DFT results

At the revPBE level, tetragonal Br5CsPb2 (space group I4/mcm, tetragonal) shows a polycrystalline shear modulus G of 3.47 GPa, an orientation-averaged Young's modulus of 8.88 GPa, a ν_iso of 0.281, an elastic tensor component C11 of 11.9 GPa, an elastic tensor component C12 of 9.9 GPa and an elastic tensor component C13 of 2.5 GPa.
At the revPBE level, Li2B4O7 (dilithium tetraborate) (space group I41cd, tetragonal) shows a polycrystalline shear modulus G of 40.1 GPa, an orientation-averaged Young's modulus of 90.7 GPa, a ν_iso of 0.132, an elastic tensor component C11 of 117 GPa, an elastic tensor component C12 of 14.2 GPa and an elastic tensor component C13 of 26.3 GPa. In experiments on it, the C11 is 130.9 GPa (tetragonal), the C12 is 3.57 GPa (tetragonal (4mm), single crystal) and the C13 is 30 GPa (single crystal).
At the vdW-DF3-opt2 level, CoS2 (cobalt disulfide) (space group Pa-3, cubic) shows a polycrystalline shear modulus G of 81.2 GPa, an orientation-averaged Young's modulus of 199 GPa, a ν_iso of 0.227, an elastic tensor component C11 of 238 GPa, an elastic tensor component C12 of 63.2 GPa and an elastic tensor component C13 of 63.2 GPa.
At the r²SCAN0 level, tetragonal calcium tungsten oxide shows a polycrystalline shear modulus G of 40.2 GPa, an orientation-averaged Young's modulus of 104 GPa, a ν_iso of 0.299, an elastic tensor component C11 of 158 GPa, an elastic tensor component C12 of 68.3 GPa and an elastic tensor component C13 of 48.1 GPa. In the lab, it shows a shear modulus of 37.4 GPa (scheelite, single crystal, 298 K, isotropic average), a Young's modulus of 96 GPa, a Poisson's ratio of 0.31 (tetragonal, 293 K, Hill average of measured adiabatic single-crystal elastic constants), a C11 of 146 GPa (tetragonal, single crystal, 298 K), a C12 of 65.9 GPa (4.2 K, ultrasound velocities) and a C13 of 56.2 GPa (at 300 K).
At the r²SCAN+D4 level, niobium tin carbide MAX phase shows a polycrystalline shear modulus G of 85.8 GPa, an orientation-averaged Young's modulus of 221 GPa, a ν_iso of 0.289, an elastic tensor component C11 of 267 GPa, an elastic tensor component C12 of 106 GPa and an elastic tensor component C13 of 139 GPa. Experimentally, Nb2SnC (P63/mmc) has a Young's modulus of 216 GPa (211 MAX phase).
According to AM05, hcp Ho (space group P63/mmc) has a polycrystalline shear modulus G of 28.2 GPa, an orientation-averaged Young's modulus of 69.5 GPa, a ν_iso of 0.231, an elastic tensor component C11 of 76.8 GPa, an elastic tensor component C12 of 20.5 GPa and an elastic tensor component C13 of 25.9 GPa. In the lab, it shows a shear modulus of 26.7 GPa (hcp), a Young's modulus of 67.1 GPa (hcp), a Poisson's ratio of 0.26 (polycrystal, 298 K), a C11 of 77.2 GPa (hcp, 300 K), a C12 of 26.1 GPa (hcp, 300 K) and a C13 of 20.6 GPa (hcp, single crystal, 300 K).
At the optB86b-vdW level, hcp cadmium metal shows a polycrystalline shear modulus G of 18.1 GPa, an orientation-averaged Young's modulus of 48.6 GPa, a ν_iso of 0.341, an elastic tensor component C11 of 99.6 GPa, an elastic tensor component C12 of 51.4 GPa and an elastic tensor component C13 of 35.7 GPa. As measured, Cd (P63/mmc) has a shear modulus of 24.5 GPa (hcp (Mg type)), a Young's modulus of 50 GPa (hcp), a Poisson's ratio of 0.3 (293 K, isotropic solid), a C11 of 114.5 GPa (single crystal, 300 K), a C12 of 39.6 GPa (hcp, single crystal, 298 K) and a C13 of 40.53 GPa (single crystal, 300 K).
According to r2SCAN, dimorphite (tetraarsenic trisulfide) (space group Pnma, orthorhombic) has a polycrystalline shear modulus G of 3.42 GPa, an orientation-averaged Young's modulus of 8.58 GPa, a ν_iso of 0.254, an elastic tensor component C11 of 12.1 GPa, an elastic tensor component C12 of 4.4 GPa and an elastic tensor component C13 of 4.3 GPa.
At the RPBE level, β-Ga2O3 (space group C2/m) shows a polycrystalline shear modulus G of 64.7 GPa, an orientation-averaged Young's modulus of 169 GPa, a ν_iso of 0.305, an elastic tensor component C11 of 194 GPa, an elastic tensor component C12 of 105 GPa and an elastic tensor component C13 of 104 GPa. Experimentally, it has a shear modulus of 79.9 GPa (single crystal, resonant ultrasound spectroscopy), a Young's modulus of 209.3 GPa (single crystal, resonant ultrasound spectroscopy) and a Poisson's ratio of 0.31 (single crystal, resonant ultrasound spectroscopy).
According to PBE+D3, mullite-type Bi2Ga4O9 has a polycrystalline shear modulus G of 51.1 GPa, an orientation-averaged Young's modulus of 129 GPa, a ν_iso of 0.263, an elastic tensor component C11 of 122 GPa, an elastic tensor component C12 of 66.8 GPa and an elastic tensor component C13 of 53.2 GPa.
According to HSE06, orthorhombic perovskite NaO3Os has a polycrystalline shear modulus G of 105 GPa, an orientation-averaged Young's modulus of 261 GPa, a ν_iso of 0.246, an elastic tensor component C11 of 305 GPa, an elastic tensor component C12 of 77.2 GPa and an elastic tensor component C13 of 147 GPa.
According to vdW-DF3-opt2, NaBrO3 (space group P213) has a polycrystalline shear modulus G of 19.6 GPa, an orientation-averaged Young's modulus of 49.1 GPa, a ν_iso of 0.252, an elastic tensor component C11 of 64.4 GPa, an elastic tensor component C12 of 17.3 GPa and an elastic tensor component C13 of 17.3 GPa. Experimentally, it has a shear modulus of 16.68 GPa (cubic, single crystal, 298 K, Hill average of single-crystal constants, adiabatic, ultrasonic pulse), a Poisson's ratio of 0.265 (cubic, single crystal, 298 K, Hill average of single-crystal constants, adiabatic, ultrasonic pulse), a C11 of 55.6 GPa (single crystal) and a C12 of 17 GPa (single crystal, 298 K, ultrasonic).
At the r²SCAN+rVV10 level, zircon erbium orthovanadate shows a polycrystalline shear modulus G of 57.9 GPa, an orientation-averaged Young's modulus of 155 GPa, a ν_iso of 0.334, an elastic tensor component C11 of 286 GPa, an elastic tensor component C12 of 58.0 GPa and an elastic tensor component C13 of 95.7 GPa. In experiments on it, the C11 is 256.6 GPa (Brillouin scattering), the C12 is 53 GPa (Brillouin scattering) and the C13 is 79 GPa (Brillouin scattering).
According to LDA, chalcopyrite-type zinc silicon phosphide has a polycrystalline shear modulus G of 58.4 GPa, an orientation-averaged Young's modulus of 146 GPa, a ν_iso of 0.252, an elastic tensor component C11 of 152 GPa, an elastic tensor component C12 of 68.7 GPa and an elastic tensor component C13 of 72.5 GPa.
At the PBE0 level, bertrandite (Be4H2O9Si2) shows a polycrystalline shear modulus G of 78.8 GPa, an orientation-averaged Young's modulus of 177 GPa, a ν_iso of 0.123, an elastic tensor component C11 of 238 GPa, an elastic tensor component C12 of 13.8 GPa and an elastic tensor component C13 of 27.2 GPa.
According to PBE+D3, LuMnO3 (lutetium manganite) (space group P63cm, hexagonal) has a polycrystalline shear modulus G of 74.2 GPa, an orientation-averaged Young's modulus of 193 GPa, a ν_iso of 0.304, an elastic tensor component C11 of 223 GPa, an elastic tensor component C12 of 114 GPa and an elastic tensor component C13 of 125 GPa.
At the r²SCAN+D3 level, α-silver gallium oxide (space group R-3m, rhombohedral) shows a polycrystalline shear modulus G of 48.7 GPa, an orientation-averaged Young's modulus of 133 GPa, a ν_iso of 0.366, an elastic tensor component C11 of 267 GPa, an elastic tensor component C12 of 96.1 GPa and an elastic tensor component C13 of 82.2 GPa.
At the vdW-DF-cx level, scheelite-type barium molybdate shows a polycrystalline shear modulus G of 25.4 GPa, an orientation-averaged Young's modulus of 67.2 GPa, a ν_iso of 0.321, an elastic tensor component C11 of 96.7 GPa, an elastic tensor component C12 of 56.6 GPa and an elastic tensor component C13 of 44.2 GPa.
At the B3LYP level, SmScO3 (space group Pnma) shows a polycrystalline shear modulus G of 86.9 GPa, an orientation-averaged Young's modulus of 222 GPa, a ν_iso of 0.279, an elastic tensor component C11 of 307 GPa, an elastic tensor component C12 of 116 GPa and an elastic tensor component C13 of 120 GPa.
According to r²SCAN0, BaMnF4 (barium manganese fluoride) (space group Cmc21, orthorhombic) has a polycrystalline shear modulus G of 25.4 GPa, an orientation-averaged Young's modulus of 66.8 GPa, a ν_iso of 0.316, an elastic tensor component C11 of 149 GPa, an elastic tensor component C12 of 40.3 GPa and an elastic tensor component C13 of 61.9 GPa.
According to HSE06+D3, TiOCl (titanium(III) oxychloride) (space group Pmmn, orthorhombic) has a polycrystalline shear modulus G of 31.6 GPa, an orientation-averaged Young's modulus of 77.6 GPa, a ν_iso of 0.227, an elastic tensor component C11 of 108 GPa, an elastic tensor component C12 of 37.0 GPa and an elastic tensor component C13 of 22.0 GPa.
According to optB86b-vdW, alpha-aluminium oxide (space group R-3c, rhombohedral) has a polycrystalline shear modulus G of 153 GPa, an orientation-averaged Young's modulus of 380 GPa, a ν_iso of 0.237, an elastic tensor component C11 of 466 GPa, an elastic tensor component C12 of 153 GPa and an elastic tensor component C13 of 115 GPa. Experimentally, it has a shear modulus of 152 GPa (corundum, ceramic, 99.5% purity), a Young's modulus of 390 GPa (99.5% Al2O3 ceramic), a Poisson's ratio of 0.26 (FP alumina fiber), a C11 of 497 GPa (sapphire, single crystal), a C12 of 160 GPa (sapphire (corundum), 298 K) and a C13 of 114 GPa (sapphire, single crystal).
At the PBE+D3 level, orthorhombic iron diselenide shows a polycrystalline shear modulus G of 100 GPa, an orientation-averaged Young's modulus of 240 GPa, a ν_iso of 0.195, an elastic tensor component C11 of 235 GPa, an elastic tensor component C12 of 49.4 GPa and an elastic tensor component C13 of 94.4 GPa.
At the PBE+D3 level, GdVO4 (space group I41/amd) shows a polycrystalline shear modulus G of 45.3 GPa, an orientation-averaged Young's modulus of 122 GPa, a ν_iso of 0.341, an elastic tensor component C11 of 231 GPa, an elastic tensor component C12 of 44.4 GPa and an elastic tensor component C13 of 81.4 GPa.
At the rev-vdW-DF2 level, bismuthinite (bismuth trisulfide) (space group Pnma, orthorhombic) shows a polycrystalline shear modulus G of 19.3 GPa, an orientation-averaged Young's modulus of 49.3 GPa, a ν_iso of 0.277, an elastic tensor component C11 of 46.2 GPa, an elastic tensor component C12 of 23.8 GPa and an elastic tensor component C13 of 20.3 GPa. In experiments on it, the Young's modulus is 41.5 GPa.
According to HSEsol, hauerite (manganese disulfide) (space group Pa-3, cubic) has a polycrystalline shear modulus G of 39.3 GPa, an orientation-averaged Young's modulus of 99.7 GPa, a ν_iso of 0.269, an elastic tensor component C11 of 130 GPa, an elastic tensor component C12 of 42.4 GPa and an elastic tensor component C13 of 42.4 GPa.
At the MS2 level, Ti5Si3 (pentatitanium trisilicide) (space group P63/mcm, hexagonal) shows a polycrystalline shear modulus G of 104 GPa, an orientation-averaged Young's modulus of 255 GPa, a ν_iso of 0.218, an elastic tensor component C11 of 306 GPa, an elastic tensor component C12 of 116 GPa and an elastic tensor component C13 of 54.6 GPa. In experiments on it, the shear modulus is 96 GPa (single crystal, Hill average of elastic constants measured by resonance), the Young's modulus is 268 GPa (nanoindentation), the Poisson's ratio is 0.22 (hexagonal D88 (Mn5Si3 type), single crystal, derived from measured single-crystal elastic constants), the C11 is 285 GPa (hexagonal Ti5Si3, 298 K), the C12 is 106 GPa (single crystal, rectangular parallelepiped resonance) and the C13 is 53 GPa.
At the RPBE level, chalcopyrite cadmium germanium arsenide shows a polycrystalline shear modulus G of 26.0 GPa, an orientation-averaged Young's modulus of 65.8 GPa, a ν_iso of 0.267, an elastic tensor component C11 of 73.0 GPa, an elastic tensor component C12 of 34.2 GPa and an elastic tensor component C13 of 36.0 GPa. Experimentally, it has a shear modulus of 29.5 GPa, a Young's modulus of 76 GPa, a Poisson's ratio of 0.315, a C11 of 98 GPa (single crystal), a C12 of 59.6 GPa (chalcopyrite, single crystal, 290 K, ultrasonic wave velocity) and a C13 of 59.7 GPa (tetragonal, single crystal, 298 K).
At the r2SCAN level, ZnCr2O4 (zinc chromite) (space group Fd-3m, cubic) shows a polycrystalline shear modulus G of 77.2 GPa, an orientation-averaged Young's modulus of 205 GPa, a ν_iso of 0.327, an elastic tensor component C11 of 277 GPa, an elastic tensor component C12 of 158 GPa and an elastic tensor component C13 of 158 GPa.
At the optB88-vdW level, rock-salt calcia shows a polycrystalline shear modulus G of 80.2 GPa, an orientation-averaged Young's modulus of 195 GPa, a ν_iso of 0.215, an elastic tensor component C11 of 228 GPa, an elastic tensor component C12 of 57.1 GPa and an elastic tensor component C13 of 57.1 GPa. Experiment gives CaO (Fm-3m) a shear modulus of 81 GPa, a Young's modulus of 200 GPa (ceramic), a Poisson's ratio of 0.21 (polycrystal, 298 K), a C11 of 224 GPa (lime, single crystal, 298 K) and a C12 of 60 GPa (lime, single crystal, 298 K).
According to optB88-vdW, brucite magnesium dihydroxide (space group P-3m1, trigonal) has a polycrystalline shear modulus G of 39.5 GPa, an orientation-averaged Young's modulus of 94.6 GPa, a ν_iso of 0.198, an elastic tensor component C11 of 161 GPa, an elastic tensor component C12 of 45.5 GPa and an elastic tensor component C13 of 13.2 GPa. In the lab, it shows a shear modulus of 33.4 GPa (Brillouin elastic constants), a C11 of 156.7 GPa (brucite, trigonal, single crystal, 300 K, Brillouin scattering), a C12 of 44.4 GPa (brucite (CdI2-type, trigonal), single crystal, 300 K, Brillouin spectroscopy) and a C13 of 12 GPa (brucite, trigonal, single crystal, 300 K, Brillouin scattering).
At the rev-vdW-DF2 level, wurtzite ZnO (space group P63mc) shows a polycrystalline shear modulus G of 40.7 GPa, an orientation-averaged Young's modulus of 111 GPa, a ν_iso of 0.364, an elastic tensor component C11 of 194 GPa, an elastic tensor component C12 of 115 GPa and an elastic tensor component C13 of 99.4 GPa. When it is measured, the shear modulus is 45 GPa (hexagonal, 293 K, polycrystal average from single-crystal data), the Young's modulus is 126 GPa (wurtzite, single crystal, average computed from measured stiffnesses), the Poisson's ratio is 0.358 (hexagonal, polycrystal, 293 K), the C11 is 209.7 GPa (zincite, single crystal, 298 K), the C12 is 121.1 GPa (single crystal, 300 K) and the C13 is 105 GPa (wurtzite).